Relaxed structures from a DFT study of Re on Si's site in Si2CN4 (Aea2)

They can include metastable forms and reference structures, such as a clean host or a free molecule. Learned potentials proposed many of the starting structures, and made any amorphous part.

A periodic cell (C24N96ReSi47, charge -1), relaxed in r2SCAN:
168
Lattice="0 -13.9259 0 0 0 -14.5487 10.9346 -6.963 -7.2743" pbc="T T T"
C 10.661 -7.154 -21.611
N 10.88 -8.34 -21.402
N 10.063 -16.69 -20.974
Si 7.641 -18.076 -19.37
Si 8.752 -9.785 -19.436
Si 10.287 -16.577 -19.299
N 8.368 -8.158 -19.203
C 8.2 -6.964 -19.179
N 8.021 -5.775 -19.089
C 10.894 -13.853 -18.919
N 10.548 -14.998 -18.749
N 7.538 -10.753 -18.674
N 10.256 -10.141 -18.663
N 8.805 -17.089 -18.576
Si 7.715 -11.119 -17.002
Si 5.001 -9.804 -17.028
Si 10.42 -9.752 -16.996
Si 8.664 -16.751 -16.908
Si 5.963 -4.171 -16.948
C 10.929 -20.845 -16.807
N 8.139 -12.739 -16.755
N 5.454 -8.193 -16.792
N 10.785 -8.117 -16.758
C 5.504 -6.99 -16.761
C 8.187 -13.943 -16.696
N 5.562 -5.788 -16.67
N 8.234 -15.143 -16.574
N 6.196 -10.788 -16.257
N 3.487 -10.126 -16.299
N 7.474 -17.76 -16.184
N 10.208 -17.091 -16.208
N 8.911 -10.127 -16.241
N 4.76 -3.182 -16.212
Si 6.029 -11.105 -14.572
Si 3.327 -9.753 -14.632
Si 8.755 -9.784 -14.56
Si 7.64 -18.086 -14.509
Si 4.927 -16.726 -14.544
Si 10.38 -16.74 -14.535
Si 2.236 -4.153 -14.532
Re 0.282 -11.173 -14.411
N 3.041 -8.099 -14.43
C 2.887 -6.912 -14.357
N 5.356 -15.114 -14.305
N 10.743 -15.108 -14.267
C 5.498 -13.918 -14.32
C 10.928 -13.919 -14.326
N 5.648 -12.723 -14.275
N 8.375 -8.163 -14.283
C 8.194 -6.971 -14.28
N 8.015 -5.781 -14.215
N 2.764 -5.718 -14.223
N 6.124 -17.712 -13.778
N 8.867 -17.109 -13.785
N 7.548 -10.766 -13.821
N 2.134 -10.649 -13.849
N 4.836 -10.106 -13.842
N 10.266 -10.137 -13.804
N 0.695 -3.922 -13.802
N 3.4 -3.096 -13.797
Si 2.138 -11.021 -12.204
Si 4.929 -9.775 -12.156
Si 8.737 -16.752 -12.102
Si 7.679 -11.108 -12.138
Si 10.423 -9.795 -12.12
Si 0.573 -4.127 -12.108
Si 5.981 -4.136 -12.102
Si 3.28 -2.725 -12.12
C 8.205 -13.928 -11.875
C 2.699 -13.844 -11.9
N 2.402 -12.677 -11.899
N 5.298 -8.147 -11.864
C 5.449 -6.952 -11.876
N 8.369 -15.121 -11.841
N 2.998 -15.014 -11.838
N 8.043 -12.732 -11.849
N 10.826 -8.182 -11.833
N 5.601 -5.756 -11.823
N 0.311 -5.745 -11.73
N 7.503 -17.709 -11.362
N 10.251 -17.12 -11.374
N 6.157 -10.738 -11.406
N 0.636 -10.613 -11.406
N 3.417 -10.137 -11.397
N 8.896 -10.137 -11.387
N 2.062 -3.681 -11.365
N 4.78 -3.149 -11.362
Si 7.66 -18.099 -9.69
Si 10.445 -16.849 -9.66
Si 4.947 -16.724 -9.686
Si 5.989 -11.09 -9.731
Si 0.502 -11.044 -9.736
Si 3.261 -9.756 -9.735
Si 8.759 -9.805 -9.702
Si 2.223 -4.094 -9.704
C 5.462 -13.906 -9.474
N 0.138 -12.686 -9.526
N 2.905 -8.119 -9.469
C 8.21 -6.996 -9.46
C 2.756 -6.922 -9.498
N 7.953 -5.821 -9.489
N 2.611 -5.725 -9.471
N 10.759 -15.201 -9.358
N 5.323 -15.101 -9.435
N 5.597 -12.708 -9.447
N 8.453 -8.176 -9.38
N 2.019 -10.696 -8.979
N 7.506 -10.749 -8.98
N 10.253 -10.238 -8.956
N 4.776 -10.117 -8.981
N 0.705 -3.748 -8.957
N 6.151 -17.706 -8.931
N 8.9 -17.183 -8.922
N 3.431 -3.139 -8.933
Si 8.597 -16.652 -7.297
N 7.862 -15.123 -7.306
Si 2.183 -11.077 -7.308
Si 7.667 -11.117 -7.308
Si 10.432 -9.89 -7.274
Si 4.942 -9.78 -7.306
Si 0.546 -4.133 -7.289
Si 5.976 -4.143 -7.254
Si 3.265 -2.794 -7.258
N 10.468 -19.897 -7.179
C 7.967 -13.927 -7.189
C 2.723 -13.904 -7.059
N 2.556 -12.712 -7.087
N 0.181 -5.764 -7.055
N 2.889 -15.097 -6.976
N 8.054 -12.734 -7.027
N 5.331 -8.161 -7.024
C 5.453 -6.962 -7.042
N 5.572 -5.764 -6.999
N 6.155 -10.758 -6.561
N 3.424 -10.13 -6.57
N 7.484 -17.721 -6.497
N 0.68 -10.732 -6.534
N 8.894 -10.189 -6.547
N 2.051 -3.777 -6.526
N 4.77 -3.162 -6.504
Si 0.547 -11.111 -4.85
Si 6.032 -11.125 -4.887
Si 3.293 -9.798 -4.887
Si 2.204 -4.161 -4.855
Si 4.918 -16.755 -4.823
C 0.035 -13.947 -4.626
C 5.487 -13.947 -4.61
N 0.185 -12.753 -4.641
N 5.683 -12.758 -4.636
N 2.936 -8.17 -4.594
C 2.77 -6.978 -4.636
N 2.612 -5.783 -4.622
N 5.295 -15.135 -4.524
N 2.097 -10.785 -4.165
N 4.815 -10.161 -4.152
N 6.114 -17.744 -4.077
N 0.684 -3.838 -4.105
N 3.399 -3.185 -4.089
Si 2.276 -11.134 -2.474
Si 0.544 -4.228 -2.428
Si 3.239 -2.832 -2.411
C 2.815 -13.941 -2.217
N 2.799 -12.738 -2.248
C 0.024 -7.054 -2.164
N 0.222 -5.861 -2.188
N 2.845 -15.147 -2.13
N 0.762 -10.861 -1.816
N 2.046 -3.829 -1.668

A periodic cell (C12N48ReSi23, charge -3), relaxed in r2SCAN with forces of up to 0.34 eV/Å left:
84
Lattice="10.9346 0 0 5.4673 -6.963 -7.2743 5.4673 6.963 -7.2743" pbc="T T T"
C 16.334 0.048 -14.337
C 11.004 -0.063 -13.932
N 13.798 -1.116 -11.852
C 19.055 -0.093 -11.872
C 13.715 0.094 -11.895
N 13.653 1.297 -11.865
N 19.216 -1.288 -11.832
N 18.868 1.101 -11.842
Si 13.078 -4.093 -9.696
Si 10.391 -2.815 -9.73
Si 11.465 2.84 -9.736
Si 16.908 2.859 -9.659
Si 8.743 4.145 -9.736
Si 14.173 4.181 -9.695
Si 7.777 -4.301 -9.569
Si 15.848 -2.845 -9.556
N 10.878 -1.19 -9.623
C 10.978 0.009 -9.568
N 16.104 -1.121 -9.467
N 11.082 1.207 -9.463
C 16.35 0.051 -9.416
N 16.588 1.24 -9.314
N 8.909 -3.084 -8.953
N 14.175 -3.027 -8.973
N 11.56 -3.79 -8.942
N 7.498 3.249 -8.942
N 12.959 3.192 -8.943
N 10.238 3.766 -8.942
N 15.684 3.842 -8.927
Re 16.899 -4.393 -8.09
Si 11.414 -4.113 -7.262
Si 14.145 -2.848 -7.257
Si 8.756 -2.718 -7.276
Si 13.082 2.8 -7.267
Si 7.66 2.926 -7.264
Si 10.395 4.176 -7.274
Si 15.807 4.202 -7.233
N 8.614 -1.017 -7.14
C 8.322 0.145 -7.085
N 13.357 1.148 -7.083
N 10.813 5.807 -7.097
N 10.923 -5.715 -6.97
C 13.503 -0.05 -7.019
N 8.064 1.32 -6.978
N 13.63 -1.241 -6.9
N 15.95 5.799 -6.877
N 15.641 -3.202 -6.589
N 12.944 -3.876 -6.519
N 7.539 -3.556 -6.534
N 10.293 -3.065 -6.508
N 6.139 3.236 -6.535
N 11.601 3.239 -6.486
N 14.322 3.683 -6.489
N 8.876 3.893 -6.501
N 5.975 -5.935 -6.445
Si 7.657 -4.059 -4.955
Si 4.92 -2.89 -4.962
Si 5.99 2.802 -4.881
Si 13.107 -4.211 -4.842
Si 10.404 -2.785 -4.817
N 10.961 1.202 -4.808
Si 11.421 2.838 -4.794
Si 14.14 4.033 -4.811
Si 8.72 4.215 -4.799
C 5.457 -0.039 -4.695
N 5.712 1.144 -4.728
N 5.21 -1.217 -4.62
C 10.894 0.014 -4.637
N 10.824 -1.181 -4.46
N 6.162 -3.756 -4.118
N 11.6 -3.804 -4.077
N 3.422 -3.271 -4.112
N 8.879 -3.118 -4.088
N 7.478 3.216 -4.108
N 4.749 3.716 -4.11
N 12.941 3.079 -4.033
N 10.215 3.812 -4.038
N 3.279 1.194 -2.515
C 3.115 0.006 -2.386
N 2.951 -1.188 -2.214
C 8.114 0.03 -2.191
N 7.895 1.214 -2.182
N 8.273 -1.166 -2.148
N 10.836 1.4 -1.895

A periodic cell (C12N48ReSi23, charge -2, atomic moments summing to 0.8 μB), relaxed in r2SCAN with forces of up to 0.16 eV/Å left:
84
Lattice="10.9346 0 0 5.4673 -6.963 -7.2743 5.4673 6.963 -7.2743" pbc="T T T"
C 16.367 -0.039 -14.276
N 13.548 -1.199 -12.143
C 13.523 0.006 -12.066
N 13.479 1.207 -11.955
N 19.319 -1.257 -11.799
C 19.101 -0.072 -11.799
N 18.866 1.113 -11.736
N 15.659 -2.974 -11.382
N 15.205 -0.69 -9.81
Si 13.178 -4.19 -9.692
Si 10.51 -2.888 -9.697
Si 15.62 -2.36 -9.749
Si 11.496 2.757 -9.669
Si 16.932 2.891 -9.659
Si 14.178 4.1 -9.652
C 15.883 0.294 -9.602
Si 8.77 4.111 -9.649
Si 7.818 -4.338 -9.55
N 11.043 -1.281 -9.536
C 11.063 -0.077 -9.513
N 11.087 1.129 -9.438
N 16.542 1.274 -9.348
N 11.67 -3.898 -8.921
N 9.034 -3.18 -8.938
N 14.338 -3.204 -8.927
N 17.021 -2.559 -8.896
N 13.006 3.077 -8.881
N 7.515 3.182 -8.922
N 10.282 3.708 -8.898
N 15.71 3.85 -8.906
Re 6.206 -4.097 -7.877
N 16.356 -5.912 -7.832
Si 8.861 -2.797 -7.291
Si 7.648 2.805 -7.265
Si 11.496 -4.197 -7.232
Si 14.239 -2.92 -7.208
Si 13.122 2.733 -7.182
Si 10.424 4.084 -7.229
Si 15.836 4.171 -7.207
C 8.274 0.014 -7.051
N 13.686 -1.303 -6.993
N 8.62 -1.135 -7.031
C 13.571 -0.106 -6.983
N 7.951 1.175 -7.005
N 10.784 5.724 -6.992
N 11.007 -5.8 -6.948
N 13.435 1.096 -6.914
N 16.062 5.798 -6.874
N 13.017 -3.928 -6.484
N 7.632 -3.675 -6.515
N 10.363 -3.136 -6.486
N 6.157 3.204 -6.506
N 8.896 3.724 -6.527
N 14.347 3.695 -6.453
N 15.683 -3.221 -6.432
N 11.621 3.148 -6.417
Si 7.668 -4.093 -4.877
Si 6.013 2.766 -4.852
Si 8.665 4.175 -4.894
Si 13.151 -4.205 -4.792
Si 4.932 -2.878 -4.829
Si 10.432 -2.774 -4.81
Si 14.186 4.055 -4.763
N 5.724 1.119 -4.69
Si 11.429 2.897 -4.694
C 5.479 -0.059 -4.588
N 10.738 -1.125 -4.51
C 10.834 0.082 -4.494
N 5.245 -1.232 -4.438
N 10.906 1.288 -4.421
N 11.645 -3.738 -4.058
N 8.916 -3.195 -4.059
N 7.521 3.159 -4.089
N 4.8 3.697 -4.081
N 6.188 -3.791 -4.047
N 3.44 -3.268 -4.025
N 12.971 3.125 -3.984
N 3.264 1.128 -2.52
C 3.115 -0.05 -2.316
C 8.161 -0.064 -2.198
N 8.087 1.135 -2.239
N 8.213 -1.268 -2.106
N 2.956 -1.234 -2.069
C 10.749 -0.057 -0.119

A periodic cell (C12N48ReSi23, charge -2, atomic moments summing to 0.8 μB), relaxed in r2SCAN with forces of up to 0.44 eV/Å left:
84
Lattice="10.9346 0 0 5.4673 -6.963 -7.2743 5.4673 6.963 -7.2743" pbc="T T T"
C 16.482 0.026 -14.289
N 19.277 -1.147 -11.912
C 13.573 0.029 -11.901
C 19.19 0.059 -11.937
N 13.245 1.19 -11.932
N 19.098 1.263 -11.904
N 13.901 -1.134 -11.808
Si 7.816 -4.255 -9.821
Si 13.153 -4.191 -9.684
Si 15.986 -2.977 -9.675
Si 10.418 -2.793 -9.689
Si 16.938 2.712 -9.686
Si 11.43 2.869 -9.674
Si 14.209 4.083 -9.699
Si 8.668 4.147 -9.582
N 16.357 -1.314 -9.509
C 16.478 -0.121 -9.492
C 10.897 0.04 -9.465
N 10.735 -1.152 -9.445
N 16.598 1.085 -9.416
N 11.048 1.236 -9.43
N 17.198 -4.09 -9.305
N 8.915 -3.214 -8.971
N 15.714 3.679 -8.965
N 11.658 -3.738 -8.932
N 14.456 -3.378 -8.895
N 7.504 3.081 -8.904
N 12.954 3.187 -8.933
N 10.215 3.808 -8.888
N 13.535 -1.134 -7.589
N 16.141 -5.922 -7.517
Re 16.393 -3.963 -7.402
Si 8.671 -2.872 -7.293
Si 14.246 -2.683 -7.255
C 13.532 0.036 -7.293
Si 13.141 2.838 -7.26
Si 15.914 4.109 -7.299
C 16.251 6.842 -7.291
Si 11.512 -4.091 -7.25
Si 7.682 2.781 -7.218
Si 10.394 4.171 -7.227
N 8.478 -1.18 -7.133
N 11.282 -5.761 -7.001
C 8.291 0 -7.036
N 13.511 1.21 -6.986
N 5.481 5.654 -6.964
N 10.766 5.807 -6.972
N 8.14 1.193 -6.882
N 14.376 3.818 -6.562
N 7.396 -3.67 -6.524
N 12.989 -3.632 -6.468
N 10.202 -3.247 -6.515
N 6.149 3.095 -6.512
N 11.622 3.193 -6.518
N 8.864 3.832 -6.503
N 15.619 -2.414 -6.272
Si 7.529 -4.09 -4.901
Si 14.237 4.19 -4.898
Si 13.165 -4.07 -4.819
Si 10.371 -2.88 -4.841
Si 11.501 2.801 -4.836
Si 6.016 2.862 -4.827
Si 8.756 4.186 -4.818
N 11.169 1.138 -4.655
Si 4.883 -2.545 -4.629
N 10.749 -1.241 -4.597
C 10.958 -0.049 -4.647
N 5.622 1.255 -4.526
C 5.425 0.111 -4.221
N 13.084 3.136 -4.215
N 11.606 -3.85 -4.088
N 8.858 -3.252 -4.096
N 7.529 3.219 -4.07
N 10.263 3.768 -4.126
N 4.812 3.861 -4.106
N 6.085 -3.661 -4.048
N 3.357 -3.079 -3.984
N 5.231 -1.035 -3.87
N 2.978 1.123 -2.394
N 7.859 1.096 -2.277
C 2.846 -0.054 -2.172
C 8.185 -0.063 -2.224
N 8.489 -1.227 -2.135
N 2.733 -1.234 -1.907

A periodic cell (C12N48ReSi23, charge -2, atomic moments summing to 0.9 μB), relaxed in r2SCAN with forces of up to 0.33 eV/Å left:
84
Lattice="10.9346 0 0 5.4673 -6.963 -7.2743 5.4673 6.963 -7.2743" pbc="T T T"
C 16.431 -0.073 -14.275
C 10.696 0.23 -14.173
C 13.627 -0.087 -11.983
N 13.592 1.117 -11.965
N 13.666 -1.295 -11.948
C 19.142 -0.03 -11.82
N 18.94 1.156 -11.837
N 19.318 -1.221 -11.722
N 11.707 3.056 -11.234
N 16.063 -1.085 -9.889
Si 15.799 -2.778 -9.82
Si 13.109 -4.194 -9.748
Si 7.586 -4.147 -9.66
Si 10.389 -2.908 -9.685
C 16.281 0.074 -9.655
Si 16.932 2.853 -9.683
Si 8.778 4.114 -9.683
Si 14.227 4.108 -9.664
Si 11.534 2.722 -9.591
N 10.817 -1.282 -9.462
C 10.994 -0.094 -9.382
N 16.475 1.248 -9.42
N 11.174 1.095 -9.245
N 17.019 -3.674 -9.074
N 14.238 -3.092 -9.1
N 11.598 -3.9 -8.955
N 7.532 3.149 -8.96
N 8.877 -3.232 -8.921
N 13.056 3.106 -8.878
N 10.283 3.712 -8.917
N 15.764 3.888 -8.927
Si 14.174 -2.791 -7.365
Si 11.519 -4.216 -7.264
Si 7.621 2.786 -7.291
Si 10.408 4.07 -7.251
Si 8.794 -2.832 -7.24
N 5.701 -1.412 -7.163
Si 13.211 2.804 -7.203
Si 15.896 4.342 -7.243
Re 5.659 -3.087 -7.079
N 13.53 -1.204 -7.133
N 8.69 -1.137 -7.056
C 8.276 -0.005 -7.058
N 11.189 -5.853 -6.979
C 13.593 -0.004 -7.023
N 7.903 1.143 -7.01
N 10.738 5.706 -6.96
N 5.297 5.937 -6.967
N 13.622 1.197 -6.853
N 5.202 -5.541 -6.807
N 8.876 3.704 -6.56
N 13.04 -3.839 -6.536
N 10.304 -3.264 -6.504
N 11.647 3.121 -6.52
N 6.13 3.233 -6.54
N 14.37 3.862 -6.501
N 7.565 -3.661 -6.425
Si 5.944 2.749 -4.899
Si 8.664 4.061 -4.901
Si 7.698 -4.202 -4.829
Si 13.2 -4.161 -4.849
Si 10.429 -2.878 -4.832
Si 11.466 2.776 -4.847
Si 14.197 4.127 -4.816
Si 5.076 -2.856 -4.732
N 5.532 1.122 -4.694
N 10.725 -1.232 -4.578
C 10.923 -0.044 -4.609
N 11.11 1.145 -4.584
C 5.454 -0.063 -4.451
N 7.472 3.052 -4.158
N 10.19 3.727 -4.196
N 11.686 -3.776 -4.09
N 3.487 -3.232 -4.076
N 5.355 -1.23 -4.144
N 12.981 3.132 -4.104
N 4.767 3.715 -4.082
N 8.952 -3.283 -4.038
N 8.267 -1.244 -2.186
C 2.692 -0.03 -2.158
C 8.186 -0.041 -2.207
N 8.083 1.161 -2.181
N 2.927 -1.219 -2.123
N 2.462 1.154 -2.144

A periodic cell (C12N48ReSi23, charge +3), relaxed in HSE06:
84
Lattice="10.9346 0 0 5.4673 -6.963 -7.2743 5.4673 6.963 -7.2743" pbc="T T T"
C 10.914 -0.146 -14.31
C 16.395 -0.006 -14.307
N 13.515 1.182 -11.994
N 19.259 -1.176 -11.894
C 13.669 -0.011 -11.931
C 19.138 0.018 -11.905
N 19.029 1.212 -11.874
N 13.81 -1.193 -11.842
Si 7.793 -4.2 -9.781
Si 15.795 -2.697 -9.779
Si 13.148 -4.178 -9.713
Si 10.451 -2.795 -9.721
Si 11.449 2.809 -9.677
Si 16.95 2.821 -9.727
Si 8.721 4.141 -9.68
Si 14.199 4.154 -9.682
N 16.604 1.181 -9.498
N 10.756 -1.185 -9.363
C 10.923 0.002 -9.433
C 16.441 0.009 -9.449
N 11.087 1.187 -9.446
N 16.279 -1.184 -9.331
N 11.648 -3.782 -8.96
N 17.114 -3.721 -9.019
N 8.921 -3.206 -8.975
N 12.972 3.181 -8.961
N 15.71 3.732 -8.955
N 10.242 3.802 -8.955
N 14.381 -3.193 -8.947
N 7.508 3.174 -8.947
Re 5.971 -4.158 -7.306
Si 11.469 -4.176 -7.292
Si 14.082 -2.76 -7.314
Si 8.835 -2.745 -7.335
Si 7.69 2.791 -7.282
Si 13.112 2.829 -7.283
Si 15.857 3.97 -7.283
Si 10.401 4.156 -7.274
C 8.183 -0.022 -7.05
N 5.586 -5.88 -7
N 11.081 -5.779 -7.02
N 8.246 -1.229 -7.021
N 13.835 -1.163 -7.001
C 13.67 0.03 -7.04
N 8.099 1.165 -7.036
N 13.513 1.207 -7.026
N 5.329 5.659 -7.028
N 10.764 5.773 -6.991
N 7.532 -3.765 -6.511
N 12.984 -3.791 -6.534
N 10.263 -3.178 -6.534
N 15.667 -3.138 -6.479
N 6.165 3.096 -6.521
N 11.608 3.17 -6.529
N 8.877 3.788 -6.54
N 14.349 3.771 -6.53
Si 13.144 -4.14 -4.851
Si 10.42 -2.793 -4.856
Si 11.463 2.811 -4.859
Si 8.717 4.14 -4.876
Si 14.205 4.177 -4.864
Si 6.001 2.816 -4.829
Si 7.702 -4.159 -4.746
Si 4.939 -2.76 -4.729
N 5.39 -1.174 -4.623
N 10.764 -1.162 -4.639
C 5.482 0.025 -4.585
C 10.922 0.024 -4.601
N 5.579 1.21 -4.506
N 11.077 1.212 -4.505
N 6.151 -3.803 -4.102
N 11.633 -3.764 -4.115
N 8.901 -3.158 -4.093
N 3.413 -3.147 -4.09
N 7.525 3.166 -4.105
N 13.005 3.159 -4.128
N 4.795 3.828 -4.12
N 10.251 3.823 -4.131
N 2.887 -1.176 -2.174
C 8.243 -0.003 -2.163
N 8.414 -1.187 -2.113
C 2.677 -0.009 -2.135
N 8.095 1.187 -2.145
N 2.434 1.175 -2.019

A periodic cell (C12N48ReSi23, charge +2, net moment 1 μB), relaxed in HSE06 with forces of up to 0.17 eV/Å left:
84
Lattice="10.9346 0 0 5.4673 -6.963 -7.2743 5.4673 6.963 -7.2743" pbc="T T T"
C 10.81 -0.16 -14.37
C 16.411 0.011 -14.32
N 13.504 1.183 -11.977
N 19.279 -1.182 -11.897
C 13.68 -0.004 -11.906
C 19.147 0.01 -11.902
N 19.022 1.203 -11.864
N 13.843 -1.184 -11.803
Si 7.781 -4.188 -9.758
Si 13.153 -4.171 -9.704
Si 10.448 -2.792 -9.709
Si 15.847 -2.761 -9.745
Si 11.465 2.82 -9.69
Si 16.959 2.791 -9.719
Si 8.725 4.134 -9.673
Si 14.224 4.151 -9.684
N 16.622 1.15 -9.506
N 11.117 1.194 -9.458
N 10.762 -1.174 -9.388
C 10.94 0.01 -9.45
C 16.449 -0.024 -9.447
N 16.28 -1.212 -9.323
N 17.138 -3.775 -9.025
N 8.924 -3.187 -8.964
N 12.978 3.206 -8.959
N 11.655 -3.766 -8.95
N 14.404 -3.227 -8.933
N 7.516 3.162 -8.938
N 15.723 3.706 -8.946
N 10.25 3.793 -8.95
Re 5.918 -4.207 -7.276
Si 11.475 -4.153 -7.28
Si 8.803 -2.754 -7.311
Si 14.107 -2.752 -7.304
Si 7.709 2.799 -7.268
Si 13.129 2.843 -7.283
Si 15.888 3.982 -7.276
Si 10.413 4.166 -7.273
N 16.187 -5.898 -7.173
N 13.701 -1.161 -7.096
C 13.621 0.038 -7.086
N 11.077 -5.76 -7.011
N 8.296 -1.197 -7.02
C 8.237 0.005 -7.04
N 8.17 1.195 -7.008
N 13.537 1.225 -7.029
N 5.41 5.635 -7.015
N 10.804 5.785 -7.028
N 12.992 -3.784 -6.523
N 7.538 -3.75 -6.526
N 10.264 -3.165 -6.528
N 15.652 -3.061 -6.467
N 6.179 3.074 -6.513
N 11.624 3.186 -6.527
N 8.886 3.821 -6.532
N 14.37 3.78 -6.533
Si 11.483 2.815 -4.857
Si 8.741 4.155 -4.857
Si 14.224 4.167 -4.863
Si 7.704 -4.148 -4.796
Si 13.146 -4.146 -4.846
Si 10.425 -2.797 -4.849
Si 6.019 2.815 -4.822
Si 4.929 -2.758 -4.742
N 10.794 -1.171 -4.612
C 10.946 0.017 -4.602
N 5.349 -1.166 -4.524
C 5.477 0.028 -4.531
N 5.604 1.213 -4.483
N 11.097 1.207 -4.534
N 6.157 -3.794 -4.116
N 11.632 -3.779 -4.107
N 3.412 -3.162 -4.078
N 8.905 -3.165 -4.093
N 7.54 3.177 -4.098
N 13.023 3.158 -4.126
N 4.811 3.827 -4.113
N 10.27 3.814 -4.119
N 2.873 -1.194 -2.152
C 8.25 -0.007 -2.17
N 8.027 1.169 -2.175
N 8.489 -1.18 -2.105
C 2.709 -0.016 -2.136
N 2.519 1.175 -2.047

A periodic cell (C12N48ReSi23, charge +1, net moment 2 μB), relaxed in HSE06 with forces of up to 0.20 eV/Å left:
84
Lattice="10.9346 0 0 5.4673 -6.963 -7.2743 5.4673 6.963 -7.2743" pbc="T T T"
C 10.795 -0.191 -14.284
C 16.411 0.01 -14.329
N 19.294 -1.175 -11.91
C 13.667 0.015 -11.886
C 19.148 0.016 -11.911
N 13.418 1.189 -11.888
N 19.005 1.205 -11.868
N 13.904 -1.159 -11.839
Si 7.767 -4.162 -9.756
Si 13.164 -4.164 -9.704
Si 10.452 -2.783 -9.714
Si 15.886 -2.801 -9.738
Si 11.458 2.846 -9.702
Si 16.955 2.78 -9.718
Si 8.704 4.139 -9.664
Si 14.227 4.142 -9.69
C 10.938 0.033 -9.475
C 16.408 -0.027 -9.467
N 11.104 1.219 -9.46
N 16.589 1.15 -9.512
N 10.769 -1.153 -9.439
N 16.219 -1.208 -9.363
N 17.168 -3.754 -9.048
N 8.944 -3.192 -8.972
N 12.971 3.216 -8.959
N 11.67 -3.743 -8.95
N 14.434 -3.271 -8.915
N 7.519 3.128 -8.936
N 15.725 3.703 -8.949
N 10.24 3.808 -8.949
Re 5.827 -4.235 -7.269
Si 11.474 -4.14 -7.283
Si 8.765 -2.82 -7.306
Si 14.11 -2.746 -7.301
Si 7.712 2.766 -7.264
Si 13.134 2.844 -7.287
Si 15.902 3.984 -7.279
Si 10.407 4.165 -7.274
N 13.597 -1.161 -7.213
N 11.097 -5.764 -7.051
C 13.577 0.037 -7.137
N 16.128 -5.943 -6.995
N 8.302 -1.226 -7.047
C 8.242 -0.027 -7.046
N 8.181 1.168 -6.994
N 13.545 1.226 -7.026
N 5.451 5.599 -6.981
N 10.789 5.786 -7.011
N 7.546 -3.805 -6.534
N 12.984 -3.776 -6.519
N 10.256 -3.176 -6.53
N 15.634 -2.97 -6.457
N 6.178 3.045 -6.518
N 11.627 3.188 -6.534
N 8.886 3.805 -6.534
N 14.377 3.78 -6.54
Si 10.412 -2.807 -4.855
Si 11.495 2.816 -4.861
Si 8.758 4.17 -4.861
Si 14.232 4.168 -4.872
Si 7.671 -4.127 -4.827
Si 13.141 -4.136 -4.844
Si 6.035 2.828 -4.822
Si 4.906 -2.719 -4.749
N 10.777 -1.177 -4.618
C 10.953 0.009 -4.619
N 11.129 1.195 -4.566
C 5.459 0.054 -4.461
N 5.658 1.229 -4.462
N 5.254 -1.126 -4.394
N 11.625 -3.78 -4.105
N 6.143 -3.741 -4.115
N 3.396 -3.155 -4.068
N 8.899 -3.174 -4.095
N 7.548 3.213 -4.092
N 13.033 3.166 -4.141
N 4.82 3.833 -4.121
N 10.275 3.799 -4.124
C 2.708 -0.019 -2.157
C 8.248 -0.011 -2.191
N 8.001 1.16 -2.214
N 2.803 -1.211 -2.101
N 8.504 -1.18 -2.116
N 2.593 1.178 -2.147

A periodic cell (C12N48ReSi23, net moment 1 μB), relaxed in HSE06 with forces of up to 0.24 eV/Å left:
84
Lattice="10.9346 0 0 5.4673 -6.963 -7.2743 5.4673 6.963 -7.2743" pbc="T T T"
C 16.413 0.022 -14.326
N 19.297 -1.173 -11.917
C 13.647 0.026 -11.888
C 19.151 0.018 -11.918
N 13.364 1.191 -11.914
N 19.009 1.208 -11.874
N 13.923 -1.14 -11.815
Si 7.76 -4.167 -9.746
Si 13.154 -4.158 -9.708
Si 15.909 -2.882 -9.7
Si 10.443 -2.784 -9.725
Si 16.939 2.743 -9.713
Si 11.44 2.857 -9.709
Si 8.68 4.141 -9.651
Si 14.215 4.131 -9.7
N 10.797 -1.153 -9.482
C 16.433 -0.08 -9.459
C 10.94 0.036 -9.499
N 16.609 1.104 -9.503
N 11.081 1.226 -9.467
N 16.256 -1.261 -9.362
N 17.167 -3.853 -9.051
N 11.654 -3.748 -8.955
N 8.937 -3.164 -8.981
N 12.951 3.222 -8.962
N 15.702 3.667 -8.955
N 14.405 -3.26 -8.929
N 7.499 3.121 -8.932
N 10.22 3.808 -8.942
Si 11.473 -4.124 -7.282
Si 8.764 -2.8 -7.312
Si 14.117 -2.735 -7.308
N 13.548 -1.153 -7.259
Si 7.699 2.794 -7.255
Si 13.111 2.849 -7.29
Si 15.885 3.995 -7.287
Si 10.394 4.174 -7.271
Re 5.788 -4.263 -7.199
C 13.534 0.041 -7.158
N 15.947 -5.977 -7.138
N 8.403 -1.171 -7.074
C 16.159 6.76 -7.077
N 11.109 -5.754 -7.037
C 8.284 0.017 -7.042
N 8.177 1.208 -6.958
N 13.506 1.231 -7.025
N 5.434 5.591 -6.991
N 10.786 5.797 -7.019
N 12.975 -3.755 -6.515
N 7.556 -3.739 -6.543
N 10.26 -3.164 -6.53
N 6.162 3.055 -6.52
N 11.61 3.199 -6.527
N 8.873 3.836 -6.525
N 14.358 3.774 -6.543
N 15.598 -2.909 -6.439
Si 7.643 -4.113 -4.872
Si 11.487 2.813 -4.853
Si 14.219 4.162 -4.874
Si 13.132 -4.134 -4.846
Si 10.401 -2.824 -4.849
Si 6.028 2.833 -4.828
Si 8.758 4.185 -4.842
Si 4.872 -2.709 -4.749
N 10.766 -1.194 -4.581
C 10.958 -0.01 -4.613
N 11.153 1.173 -4.597
N 5.665 1.224 -4.488
C 5.435 0.056 -4.439
N 5.203 -1.115 -4.325
N 11.609 -3.811 -4.103
N 6.124 -3.726 -4.117
N 8.886 -3.192 -4.099
N 3.366 -3.149 -4.052
N 7.536 3.223 -4.096
N 13.022 3.172 -4.141
N 4.806 3.823 -4.127
N 10.264 3.774 -4.112
N 7.97 1.15 -2.252
C 2.757 -0.021 -2.174
C 8.238 -0.016 -2.209
N 2.739 1.178 -2.23
N 2.772 -1.218 -2.063
N 8.506 -1.184 -2.123
